Simulation summary

r²SCANh predicts that orthorhombic Ag2SO4 (Fddd) has a unit-cell parameter a of 5.638 angstrom, a lattice parameter b of 10.806 angstrom and a c-axis length of 12.545 angstrom. Measurements on it find a = 5.796, b = 10.224, c = 12.667 Å (diffraction, on the paper's own axes).
revPBE+D3 predicts that MgEu9B20O41S2 (No. 176) has a unit-cell parameter a of 8.296 angstrom and a c-axis length of 25.109 angstrom.